Simulation summary

At the r2SCAN level, the CuLi4NCl2 (1 0 0) surface [Immm, no. 71] (5.4 Å film) shows a computed band gap of 0.00 eV. According to LDA, the (100) surface of CuIn2AsSe2 [I-4m2] (4.2 Å film) has a computed band gap of 0.47 eV. According to HISS, a (110) film of HfTi2Se (about 10 Å thick (on the ordered crystal's own axes), with Mo for the outermost Ti) has a computed band gap of 0.00 eV. According to HISS, TaHfS2Se2 [Cm, no. 8] has a computed band gap of 0.00 eV. At the TASK level, the SnGaBaSb3 (0 1 0) surface [P2_1/m, no. 11] (4.5 Å film) shows a computed band gap of 0.95 eV. At the HSE06 level, HgZnBa3P4 [Cm, no. 8] shows a computed band gap of 0.18 eV. At the evGW@r2SCAN level, Pd2HfO6 [P-31m, no. 162] shows a computed band gap of 2.91 eV. According to HSE06, the TiNb5C6 (0 1 0) surface [C2/m, no. 12] (14.1 Å film) has a computed band gap of 0.00 eV. At the r2SCAN level, a (001)-oriented slab of Co2Zr2Sc3 (about 15 Å thick (on the ordered crystal's own axes)) shows a computed band gap of 0.00 eV. According to HSE06, the AlAgSr2 (0 1 0) surface [P2_1/m, no. 11] (9.3 Å film) has a computed band gap of 0.00 eV. According to HISS, the In2S3 (1 1 0) surface [Imm2, no. 44] (11.2 Å film) has a computed band gap of 3.27 eV. Experimentally, bulk In2S3 (beta, tetragonal, I41/amd) has a band gap of 2.0 eV (single crystal, optical absorption). At the r2SCAN+D3(BJ)-ATM level, the VCsSe2 (0 0 1) surface [C2/c, no. 15] (10.6 Å film) (remark: doubtful: the gap is so narrow that the bands may be crossed or inverted) shows a computed band gap of 0.04 eV. At the r2SCAN+D3(BJ) level, ordered Ta0.5Nb0.5Pt3 [Pmm2, no. 25] shows a computed band gap of 0.00 eV. At the HSE06 level, the (100) surface of BaSrMgAs2 [Cmc21] (9.0 Å film) shows a computed band gap of 1.11 eV. According to HISS, the ordered InAs0.4Sb0.6 (11-20) surface [R-3m, no. 166] (6.1 Å film) has a computed band gap of 0.00 eV. Experimentally, bulk InAs0.4Sb0.6 (alloy, F-43m) has an optical gap of 0.1 eV (298 K, approximate composition of gap minimum; may be raised by Moss-Burstein shift, optical absorption). At the HSE06 level, Zn6Cu4PdNi [I4/mmm, no. 139] shows a computed band gap of 0.00 eV.